Computed values

According to HSE06, Li<sub>2</sub>NbO<sub>6</sub>Sb (R-3) has a calculated band gap of 4.53 eV.

At the HSE06 level, Li<sub>2</sub>Se<sub>4</sub>SnTh (P2/m) (under biaxial strain of -1% in the (001) plane) shows a calculated band gap of 1.24 eV.

According to HISS, AuBa<sub>6</sub>Bi<sub>3</sub>Cu<sub>2</sub> (Immm) has a calculated band gap of 0.50 eV.

According to r2SCAN+rVV10, Al<sub>4</sub>CO<sub>4</sub> (Cmc2<sub>1</sub>) has a calculated band gap of 4.26 eV.

At the HSE06+D3(BJ) level, In2GaTeSe2 (P3m1) (-1.6% uniaxial strain along [11-20]) shows a calculated band gap of 0.75 eV.

At the OFR2 level, BaIO<sub>6</sub>Tl (P312) shows a calculated band gap of 1.75 eV.

According to r²SCAN, SbSe<sub>4</sub>Te (P2/m) has a calculated band gap of 0.00 eV.

According to HISS, Lu<sub>2</sub>NiSi<sub>2</sub>Zn (Pmm2) has a calculated band gap of 0.00 eV.

According to SCAN, Br<sub>4</sub>KTl<sub>3</sub> (Pm-3m) has a calculated band gap of 2.44 eV.

According to HSE06, Cu<sub>2</sub>GeMgTe<sub>4</sub> (I-42m) (under biaxial strain of +3% in the (001) plane) has a calculated band gap of 0.84 eV.

According to HSE06, AuCs<sub>3</sub>I<sub>2</sub> (Immm) has a calculated band gap of 3.79 eV.

Experiment gives Ta2Co (I4/mcm) a band gap of 0 eV (C16, a metal, no gap). According to vdW-DF3-opt2, Ta2Co (I4/mcm) has a calculated band gap of 0.00 eV.

According to HISS+SOC, SbScSe (P4/nmm) (+4.5% [001] uniaxial strain, lateral dimensions fixed) has a calculated band gap of 0.00 eV.

At the HSE12 level, ordered Sn<sub>0.5</sub>Ge<sub>0.5</sub>O (P4mm) shows a calculated band gap of 1.69 eV.

According to HSEsol, Bi3Sb2Te (P-3m1) has a calculated band gap of 0.00 eV.

At the HSE06 level, Sr2ScBiO6 (I4/m) shows a calculated band gap of 3.67 eV.

At the HSE06+D3(BJ) level, ordered Ta<sub>0.5</sub>Nb<sub>1.5</sub>Se (P4mm) (under biaxial strain of -3% in the (001) plane) shows a calculated band gap of 0.00 eV.

Experiment gives LiMgO4V (Cmcm) at ambient pressure a band gap of 3.43 eV (powder, UV-Vis diffuse reflectance). At the HSE06 level, LiMgO<sub>4</sub>V (Cmcm) (under 10 GPa) shows a calculated band gap of 5.11 eV.

At the r2SCAN+D3(BJ) level, ordered Cs<sub>1.5</sub>K<sub>0.5</sub>AuAs<sub>0.5</sub>P<sub>0.5</sub> (Pm) shows a calculated band gap of 1.04 eV.

According to r2SCAN0, ordered Sc<sub>0.6</sub>Ga<sub>0.4</sub>N (R-3m) has a calculated band gap of 3.03 eV.

In experiments on Ti (P63/mmc), the band gap is 0 eV (a metal, no gap). According to r²SCAN, Ti (Fddd) has a calculated band gap of 0.00 eV.

According to M11, F<sub>6</sub>NiSr (R-3m) (under 16 GPa) has a calculated band gap of 9.65 eV.

At the HSEsol+SOC level, Ti2PdNi3Al2 (P-4m2) shows a calculated band gap of 0.00 eV.

Experimentally, unstrained BaSi2 (orthorhombic, BaSi2 type, Pnma) has a band gap of 1.3 eV (300 K, indirect; one of two listed values). At the DD-r2SCANH level, orthorhombic BaSi<sub>2</sub> (under uniaxial strain of +1% in the [001] direction) shows a calculated band gap of 1.41 eV.

According to r2SCAN+D3(BJ)-ATM, Ba<sub>2</sub>BiNa<sub>2</sub>Sb (P-4m2) has a calculated band gap of 1.41 eV.

At the r2SCANh level, B<sub>2</sub>GaP<sub>3</sub> (Imm2) shows a calculated band gap of 1.18 eV.

According to HSE06, CaO<sub>4</sub>Ru (I4<sub>1</sub>/a) has a calculated band gap of 2.04 eV.

At the HSE06 level, C<sub>6</sub>NbTi<sub>5</sub> (P-3m1) shows a calculated band gap of 0.00 eV.

At the PBEsol+D3(BJ) level, Rb2P3N3 (Fmmm) shows a calculated band gap of 0.64 eV.

At the PBEsol level, BeCd<sub>3</sub>Se<sub>3</sub>Te (R3m) shows a calculated band gap of 0.96 eV.

Experiment gives MgN2Si (Pna21) a band gap of 5.6 eV (X-ray emission and absorption). At the HISS level, chalcopyrite MgN<sub>2</sub>Si shows a calculated band gap of 5.46 eV.

According to r2SCAN+SOC, ordered Ta<sub>3</sub>Se<sub>0.5</sub>S<sub>0.5</sub> (Pm-3) has a calculated band gap of 0.00 eV.